{"compound": "monoclinic Li₂Al₂VO₅", "space_group": "P2/c, No. 13", "method": "r²SCAN+U", "V/N [Å^3/atom]": 8.4}
{"compound": "rhombohedral barium titanium oxide", "space_group": "R-3, No. 148", "method": "HSE06 hybrid DFT", "V/N [Å^3/atom]": 14.3, "observed": "BaTiO3 (R3m): volume = 12.84 Å³/atom (diffraction)"}
{"compound": "Ti3ZnO", "space_group": "Cmcm", "method": "r2SCAN meta-GGA", "V/N [Å^3/atom]": 13.4}
{"compound": "monoclinic Be₂AlSbTe₂", "space_group": "Cc, No. 9", "method": "r²SCAN+rVV10", "V/N [Å^3/atom]": 24.6}